Computed values

| Formula | Space group | Method | Cell volume per atom [A^3/atom] | observed |
|---|---|---|---|---|
| Sm2O3 | P-3m1 | r2SCAN meta-GGA | 15 | Sm2O3 (C2/m): volume 14.97 Å³/atom (diffraction) |
| monoclinic Al2Si2O7 | No. 14 | r2SCAN0 | 9 | - |
| rhombohedral NaLiSiB3 | No. 166 | r2SCAN+rVV10 | 13 | - |
| rhombohedral Ca6Zn2As2Se5 | No. 166 | r2SCAN+rVV10 | 24 | - |
| hexagonal NdZnAsO | No. 186 | r2SCAN meta-GGA | 19 | - |
| rhombohedral aluminium monotelluride | No. 166 | HSE06+D3 | 29 | - |
| Zr35WReAl17C18 | P3m1 | r2SCAN meta-GGA | 17 | - |
| LiNiIn2 | Fm-3m | r2SCAN+rVV10 | 16 | - |
| trigonal LiCuAl | No. 156 | r2SCAN meta-GGA | 13 | - |
| tetragonal SrGeP2 | No. 92 | r2SCANh | 24 | - |
| YAl(BO3)2 | R-3 | r2SCAN meta-GGA | 10 | - |
| orthorhombic Dy4TeSe5 | No. 43 | r2SCAN+rVV10 | 29 | - |
| monoclinic TiV2WO10 | No. 7 | r2SCAN meta-GGA | 15 | - |
| tetragonal Ba2SrO2(O2) | No. 129 | r2SCAN meta-GGA | 18 | - |
| monoclinic Y2ScIrS6 | No. 14 | r2SCAN meta-GGA | 20 | - |
| rhombohedral boron monoselenide | No. 166 | r2SCAN+rVV10 | 16 | - |
| Hf16AgC12S8 | P-3m1 | r2SCAN meta-GGA | 16 | - |
| trigonal carborundum | No. 164 | HSE06 hybrid DFT | 10 | SiC (27-layer polytype, R3m): volume 10.34 Å³/atom (diffraction) |
| triclinic Ca5Ag12CdTe12 | No. 2 | HSEsol | 26 | - |
| Cu2Al2TeSe3 | Fmm2 | HSE06+D3 | 22 | - |
| trigonal Ga4GeSiTe4 | No. 156 | r2SCAN+rVV10 | 28 | - |
| orthorhombic Ni5Be6 | No. 71 | r2SCAN meta-GGA | 9 | - |
| BiInF8 | C2 | HSE06+D3 | 15 | - |
| orthorhombic CsRbS | No. 62 | rev-vdW-DF2 | 37 | - |
| orthorhombic Sr2Si5N8 | No. 31 | r2SCAN+rVV10 | 12 | - |
| InSb4Te7 | P-3m1 | r2SCAN+rVV10 | 32 | - |
| L10 NbIr | - | GGA-PBEsol | 16 | volume 15.66 Å³/atom (diffraction) |
| cubic Ca2Ru2O7 | No. 227 | r2SCAN+U | 12 | - |
| orthorhombic carbon dioxide | No. 64 | r2SCAN+rVV10 | 13 | CO2 (Pa-3): volume 14.82 Å³/atom (150 K, diffraction) |
| monoclinic Bi2Zr5O13 | No. 14 | r2SCAN meta-GGA | 13 | - |
| trigonal Cs2ScZr5N8 | No. 164 | r2SCAN+rVV10 | 14 | - |
| orthorhombic Zn3AsTe2 | No. 36 | r2SCAN meta-GGA | 26 | - |